Computed values

[r2SCAN+rVV10] CaCoB [P4/nmm, No. 129]: B_0 = 64 GPa
[r²SCAN] ZrVO4(0 1 0) surface [C2/c, No. 15]: E_surf = 0.88 J/m2
[r²SCAN] C3A [R3c, No. 161], temperature: 300: κ_L along the highest-κ direction at 300 K (r2SCAN, BTE) = 1.60 W/m·K, Tr(κ_L)/3 of the isotopically pure material at 300 K (BTE, r2SCAN functional) = 1.58 W/m·K, τ_4ph⁻¹/τ_tot⁻¹ for heat-carrying modes (r2SCAN-BTE, T = 300 K) = 19.1 %, MFP below which phonons contribute 50% of κ_lat at 300 K (r²SCAN, BTE) = 8.2 nm, r2SCAN phonon thermal conductivity in the a direction at 300 K from Boltzmann transport theory = 1.57 W/m·K, κ_L along b at 300 K (r2SCAN, phonon BTE) = 1.57 W/m·K
[r²SCAN] PtGeS [Pca21]: static ε_r = 20.7
[r²SCAN] tungsten digermanide(1 0 2) surface [Pnma, No. 62]: E_surf = 1.73 J/m2
[perturbation theory (r2SCAN)] ordered Cd0.2Zn0.8Se [I-4, No. 82], temperature: 900, bands: hse06, carriers: electrons, doping: 19: ε_∞ (AMSET input) = 6.4
[strained cells' stresses (r2SCAN+U)] PbCu2O2 [C2/c, No. 15]: input longitudinal modulus for the AMSET calculation = 83 GPa
[r²SCAN] Fe4Al3Si(1 0 4) surface [P4/mmm, No. 123]: E_surf = 1.66 J/m2
[HSE] Magnéli phase tetravanadium heptoxide: HSE06 BTE mean free path Λ_50 at 50% thermal conductivity accumulation at 300 K = 56.4 nm, Γ_4ph/Γ_total of heat-carrying modes (300 K, BTE, HSE06) = 2.5 %
[r2SCAN+rVV10] ordered CdTe0.5Se0.5 [P-4m2, No. 115]: electron DOS mass = 0.09 m0, hole DOS mass = 1.35 m0, minimum interband spacing to the next-higher band over near-edge electron states = 2.16 eV, lightest principal electron mass = 0.10 m0, electron effective mass in the heaviest direction = 0.10 m0, magnitude of the exchange splitting of the conduction band edge = 0.00 eV
[DFT-LDA] HfTeS [P3m1]: volume per atom = 24.3 A^3/atom
[r2SCAN+rVV10] Cu2BeSiTe4 [I-4, No. 82]: net spin moment = 0.00 μB/atom
[HSE06, with r2SCAN's spin-orbit correction] Zn2TeO5 [P21, No. 4], wavelength: 193, thickness: 1200, diameter: 40, bias: 3, gap: HSE06, bands: semilocal: computed photodiode band gap = 2.75 eV
[r²SCAN] Hf2Zr2O [Cmce]: shear modulus μ = 75 GPa, E-modulus = 190 GPa
[r2SCAN+D4] CuHg2BS4 [I-4, No. 82]: ΔH_f = -0.32 eV/atom
[r²SCAN] hcp nickel [P63/mmc, No. 194]: largest local moment = 0.79 μB, saturation magnetic polarisation J_s = 0.80 T, absolute value of the spin polarization at E_F = 81 %, FM stabilisation energy against the most favourable competing order = 39 meV per magnetic atom [experiment: Ni (Fm-3m): ordered moment = 0.6 μB (for Ni, reduced to saturation at 0 K), saturation magnetisation = 0.6 T (polycrystal)]
[r²SCAN] antiperovskite Sc3TlC(1 0 0) surface: E_surf = 1.59 J/m2
[r2SCAN+rVV10] Ca2ZrN2 [P-3m1, No. 164]: shear modulus μ = 36 GPa, E-modulus = 95 GPa
[derived from AMSET without the carriers' screening of phonons (r2SCAN's bands fitted to HSE06's, with spin-orbit coupling), and from the phonons' Boltzmann equation (r2SCAN)] CuGaSeS [I212121, No. 24]: peak p-type ZT at 600 K with the lattice thermal conductivity scaled from 300 K = 0.327
[r²SCAN] La8RhIr4 [R-3m, No. 166]: computed energy band gap = 0.00 eV
[r2SCAN, from the Fermi surface] Y2AgAl3 [R-3m, No. 166]: direction-averaged plasma frequency = 4.57 eV
[r²SCAN] K2Zn5As4 [Cmcm, No. 63]: ρ_calc = 4.96 g/cc, energy relative to the most stable decomposition products = -3 meV atom⁻¹, atomisation energy per atom = 2.32 eV/atom
[r²SCAN] Hf2Ge [I4/mcm, No. 140]: volume per atom = 19.2 A^3/atom
[vdW-DF3-opt2] Mg2Ga2Se4S [P-3m1, No. 164]: computed energy band gap = 0.51 eV
[Eliashberg theory (on r2SCAN's linear response, with PBEsol's spin-orbit correction)] Sc4HgS2 [Cmcm, No. 63]: linear specific heat coefficient γ_el (r2SCAN, incl. any SOC correction) = 15.42 mJ/(mol K²), anisotropic Migdal–Eliashberg critical temperature T_c (r²SCAN, SOC-corrected where applicable) = 0.4 K, electron-phonon coupling constant λ = 0.41, superconducting critical temperature T_c from the isotropic Eliashberg equations = 0.3 K, defect-free London length λ_L calculated with r2SCAN, including the spin-orbit correction if any = 89 nm, ξ_clean (r²SCAN, incl. spin-orbit coupling correction, if any) = 820 nm
[r²SCAN] thorium monosulphide(1 0 0) surface [Fm-3m, No. 225]: electron work function = 2.04 eV [experiment: ThS (Fm-3m): work function = 3.4 eV (Richardson value, A = 100 A/cm2K2, thermionic emission)]
[time-dependent r2SCAN] beta-iron disilicide: main EELS peak energy (TDDFT) = 21.6 eV
[r²SCAN] AgAu4In [C2/m]: ρ_calc = 15.48 g/cc, energy relative to the most stable decomposition products = 16 meV atom⁻¹, atomisation energy per atom = 3.28 eV/atom, DOS at the Fermi level = 0.29 per eV per atom
[Boltzmann equation in r2SCAN+rVV10] MgHg2Te3 [Imm2, No. 44], temperature: 300: isotropically averaged lattice contribution to the thermal conductivity at 300 K (vdW-corrected r2SCAN) = 0.63 W/m·K, r2SCAN BTE phonon thermal conductivity κ_ph in the direction of poorest heat conduction at 300 K = 0.49 W/m·K, κ_L,max/κ_L,min at 300 K (r2SCAN, BTE) = 1.51, mean phonon Γ/ω at 300 K (r2SCAN BTE) = 7.30 %, wave-like tunneling fraction of the lattice thermal conductivity at 300 K from the Boltzmann transport equation with r2SCAN = 14.00 %
[r2SCAN's bands with HSE06's correction to the gap (with spin-orbit coupling)] α-CsSb [P212121], temperature: 600, carriers: holes, doping: 19: computed band gap with SOC = 1.07 eV [experiment: CsSb (P212121): band gap = 0.8 eV]
[r²SCAN] Sc2CS [R-3m, No. 166]: MFP below which phonons contribute 50% of κ_lat at 300 K (r²SCAN, BTE) = 27.0 nm, τ_4ph⁻¹/τ_tot⁻¹ for heat-carrying modes (r2SCAN-BTE, T = 300 K) = 5.7 %
[r²SCAN] NaAgV2O4F4 [P2/c]: ρ_calc = 4.19 g/cc, energy relative to the most stable decomposition products = -34 meV atom⁻¹, atomisation energy per atom = 4.90 eV/atom